DFT results

* Br₆LiRbTe (space group P312): PBEsol+D3 (remark: doubtful: it relaxed to a cell whose proportions differ from the given one's by over 8%) volume 32.9 Å^3/atom
* BrCdCl₅IrRb (space group P1): TM volume 29.8 Å^3/atom
* Al₃CuIrNi (space group P4mm): r2SCAN-L volume 12.8 Å^3/atom
* GaInO₃ (space group Cmc2₁): r2SCAN+D3(BJ)-ATM volume 12.4 Å^3/atom; vs observed: GaInO3 (P63/mmc): volume = 11.42 Å³/atom (diffraction)